DFT results

With phonons at Γ and the response to a field (r2SCAN+rVV10), we obtain for tetragonal GaAlSb2 (I-42d) (temperature: 300, bands: hse06, carriers: electrons, doping: 19) an AMSET input static dielectric constant ε0 of 13.4 and an effective phonon energy for polar optical scattering of 31 meV. Calculations on rhombohedral AgPa3N4Se2 (R3m) with DFT-r2SCAN yield a shear elastic modulus of 20 GPa and a Young's modulus of elasticity of 57 GPa. Calculations on tetragonal Ag2ZnSiTe4 (I-42m) (temperature: 600, bands: hse06, carriers: holes, doping: 19) with derived from AMSET without the carriers' screening of phonons (r2SCAN's bands fitted to HSE06's, with spin-orbit coupling), and from the phonons' Boltzmann equation (r2SCAN) yield a p-type zT_max at 600 K with κ_lat extrapolated from 300 K of 0.67. Calculations on tetragonal CuAl2AsSe2 (I-4m2) with DFT-HSE06 yield a calculated smallest valence-to-conduction band separation at the same k-point of 1.83 eV, a density of 4.36 g/cc and a formation energy with respect to competing phases of 15 meV/atom. With r2SCAN+U with independent particles and r2SCAN+U's gap, at long wavelengths, we obtain for orthorhombic Sr3AgCu2O6 (Cmcm) (gap: own, wavelength: 589, thickness: 50) a n(0) (IPA) of 2.71 and an independent-particle birefringence Δn in the long-wavelength limit of 1.637. With DFT-r2SCAN, we obtain for rhombohedral CaSnTe2 (R-3m) a total magnetic moment per atom of 0.0 Bohr magnetons per atom. Calculations on orthorhombic MgAlNOF6 (Imma) with HSE06+D3 yield a calculated energy gap of 2.9 eV. Calculations on rhombohedral CdGe6Te7 (R3) with DFT-r2SCAN yield a shear elastic modulus of 14 GPa and a Young's modulus of elasticity of 35 GPa. Calculations on tetragonal LuCu4Sc3O4Se4 (P4mm) (temperature: 600, bands: hse06, doping: 21) with r2SCAN's bands fitted to HSE06's (with spin-orbit coupling) yield a signed HSE06+SOC energy gap of the underlying bands (negative = overlap) of 2.20 eV. With r2SCAN+rVV10, we obtain for triclinic NaW2SbO8 (P1) a shear elastic modulus of 21 GPa and a Young's modulus of elasticity of 56 GPa. With the Boltzmann equation for a metal (on r2SCAN's electron-phonon coupling, with PBEsol's spin-orbit correction), we obtain for tetragonal Na4Au2O (P4/nmm) (spin-orbit: if heavy) a phonon contribution to the electrical resistivity at 300 K at the r2SCAN level, with any spin-orbit coupling (SOC) correction included of 10.97 μΩ-cm, a lowest principal value of ρe-ph at 300 K from r2SCAN with any correction for spin-orbit interaction of 7.39 μΩ-cm, a r2SCAN electrical resistivity anisotropy ratio (max/min, including any SOC correction) of 52.74, a r2SCAN electron mean free path at 300 K, including any spin-orbit correction of 21.0 nm, a Drude relaxation time at 300 K of 21.6 fs and a r2SCAN resistivity of a square wire of width 8 nm at 300 K, including any spin-orbit correction of 22.0 μΩ-cm. With DFT-r2SCAN, we obtain for the (012) surface plane of orthorhombic KCo4Te4 (Amm2) a surface energy of 0.3 J/m². Calculations on the (100) surface of Th2Te5 (C2/m) with r2SCAN+D4 yield a vacuum work function of 5.4 eV. Calculations on cubic BeAl2O4 (Fd-3m) with DD-r2SCANH yield a difference between the lowest direct and fundamental band gaps (E_dir − Eg) in DD-r2SCANH of 0.00 eV. With DFT-r2SCAN, we obtain for trigonal SrMgZnN2 (P3m1) an enthalpy of formation of -0.7 eV per atom. With DFT-r2SCAN, we obtain for cubic ThPo7O16 (Fm-3m) an enthalpy of formation of -1.4 eV per atom. With DFT-r2SCAN, we obtain for tetragonal KBa2Nb4O12 (I4/mmm) a spin polarization P of the electric current (P < 0 for minority spin) of 0.00 %, a lowest intraband plasma frequency over all polarization directions of 2.74 eV, an ωp (maximum over directions) of 2.87 eV, a ρ0λ of 32.4 10⁻¹⁶ Ω m², a ρ0λ along the optimal transport axis of 31.5 10⁻¹⁶ Ω m² and a ρλ figure of merit along the least favorable axis of 32.8 10⁻¹⁶ Ω m². With r2SCAN+rVV10, we obtain for rhombohedral Bi2SnTe4 (R-3m) a bulk modulus B0 of 32 GPa. In the lab, it shows a bulk modulus of 35 GPa (synchrotron powder XRD in a diamond anvil cell). Calculations on Sn3Te2Se (Pnma) with r2SCAN+rVV10 yield an enthalpy of formation of -0.3 eV per atom. With r2SCAN+rVV10, we obtain for rhombohedral Li17Mg5Pd7Ge7Te4 (R3m) an enthalpy of formation of -0.7 eV per atom. Calculations on LiCr(SeO3)2 (P3) with r2SCAN+U yield an enthalpy of formation of -1.5 eV per atom. With DFT-r2SCAN, we obtain for ZnGaON (Pmc21) a bulk modulus B0 of 160 GPa. Calculations on trigonal Li4Au2Te3 (P-3m1) with r2SCAN+D4 yield a shear elastic modulus of 13 GPa and a Young's modulus of elasticity of 36 GPa. Calculations on monoclinic DyInI3Br (P2_1/c) with r2SCAN+rVV10 yield a formation energy with respect to competing phases of 29 meV/atom.